According to r2SCAN, rhombohedral PtNi (R$\bar{3}$m, #166) (-0.5% (11$\bar{2}$0) biaxial strain) has a total magnetic moment per atom of 0.56 μB per atom. Experiment gives unstrained Ni0.5Pt0.5 (alloy, Fm-3m) a saturation moment per atom of 0.22 μB (average moment per atom).